DFT results

LaCr₂Si₂C (space group P4/mmm), [001] axis strained uniaxially by +1% by r2SCAN => volume per atom 14.6 A^3/atom
Ti₆Al₂C (space group Fm3̄m) by HSE06 => magnetization M 0.30 Bohr magnetons per atom
ordered ZnGe₀.₅Si₀.₅P₂ (space group I4̄2m) by PBEsol => conduction-band effective mass 0.19 m_0
CdRh2In (space group Fm-3m) by r2SCAN => unit cell dimension a 6.387 Å, ρ_calc 11.04 g/cm3, average distance from each atom to its closest neighbor 2.765 Å
InGaAl2N4 (space group C2/m), at 7.5 GPa by evGW@r²SCAN => theoretical energy band gap 3.92 eV
DyRu₂P₂ (space group I4/mmm) by PBEsol => magnetization M 0.94 Bohr magnetons per atom
BaTa2O6 (space group C2/m) by PBEsol => conduction-band effective mass 1.05 m_0
Ca₃Zn₃BiAs₂H₃ (space group R3), in the unit cell of Ca₃Zn₃BiSb₂H₃ by DD-RSH-CAM => theoretical minimum direct energy gap 1.681 eV
V3MoW (space group Cmcm) by r²SCAN+SOC => volume per atom 14.1 A^3/atom
D03 Cu₃Al, [111] axis strained uniaxially by +0.75% by r2SCAN (remark: without LO-TO splitting) => maximum zone-center phonon frequency (no LO-TO splitting) 302 cm⁻¹
CoCu₅ (space group P4/mmm) by PBEsol+DMFT => largest local d moment surviving at long times in the paramagnet 1.163 μB, largest unscreened (instantaneous) d-shell local moment 1.668 μB, quasiparticle mass enhancement 3.037
Ba₂N₂Cl (space group C2/c) by PBEsol => N(E) within ~0.4 eV of E_F 0.390 states/eV per atom, shear modulus (VRH average) 21.39 GPa, aggregate Young's modulus Y (VRH) 55.08 GPa, maximum zone-centre vibrational frequency of the computational cell 1318 cm⁻¹, Voigt-Reuss-Hill Poisson ratio ν_VRH 0.288, polycrystalline P-wave velocity 3.802 km s⁻¹
CN₆O (space group Pnma), under 8 GPa pressure by HSE06+D3(BJ) (remark: without LO-TO splitting) => maximum zone-center phonon frequency (no LO-TO splitting) 2397 cm⁻¹
Rh₃CuIn₄ (space group P4/mmm) by MACE-MPA-0 (machine-learned potential) (remark: without LO-TO splitting) => maximum zone-center phonon frequency (no LO-TO splitting) 169 cm⁻¹
CdZrNi₂ (space group P4/mmm) by WC => theoretical energy band gap 0.00 eV
Sr₂AuAs (space group R3m) by PBEsol => theoretical minimum direct energy gap 0.382 eV
Nb₃W₃Ge₂Si (space group P6̄2m) by LDA => N(E) within ~0.2 eV of E_F 0.387 states/eV per atom
V3Al (space group Pm-3n), +1.5% uniaxial strain along [110] by optB86b-vdW => N(E) within ~0.2 eV of E_F 1.656 states/eV per atom, maximum spin magnetic moment on a single atom 0.000 μB, strain-induced change in total energy -3.385 meV/atom, uniaxial tensile stress (negative in compression) 0.321 GPa
MgY₄Se₇ (space group Cm), [010] axis strained uniaxially by +2% by HSE06 => theoretical energy band gap 1.44 eV
K₄InI₃Br₂ (space group C2/m) by HSE06 => theoretical energy band gap 3.37 eV
ZnN6 (space group P21/c), +0.75% uniaxial strain along [010] by r²SCAN+D3(BJ)-ATM => volume per atom 13.6 A^3/atom
ordered GaTe₀.₅Se₀.₂₅S₀.₂₅ (space group R3m) by rVV10 => volume per atom 27.7 A^3/atom
Ga2Se2S (space group Cm) by r²SCAN+D3(BJ) (remark: without LO-TO splitting) => maximum zone-center phonon frequency (no LO-TO splitting) 355 cm⁻¹
ScPbIO₆ (space group P312) by PBEsol => formation energy from the elements -1.54 eV atom⁻¹
wurtzite AlSb, (0001) biaxial strain, ε = -1.5% by DD-PBE0 => theoretical energy band gap 1.41 eV [experiment: unstrained AlSb (F-43m): band gap = 1.6 eV]
Sr2SbBr (space group R-3m) by HSE06 => theoretical minimum direct energy gap 1.589 eV
Nb₄AlSnC₂ (space group P6̄m2) by SCAN+rVV10 => N(E) within ~0.2 eV of E_F 0.433 states/eV per atom
Rb2Zn2OSe2 (space group C2/m), -1% uniaxial strain along [100] by DD-r²SCANH => theoretical minimum direct energy gap 3.965 eV
CdHfN₂ (space group R3̄m) by PBEsol => theoretical minimum direct energy gap 2.196 eV
B-V2O5 (space group C2/c) by r2SCAN => static dielectric constant 91.2 [experiment: V2O5 (Pmmn): static permittivity = 13.84]
TiMo₂SiC₄ (space group P3m1) by LAK => volume per atom 12.4 A^3/atom
LiYOS (space group P4/nmm) by HSEsol => theoretical energy band gap 3.96 eV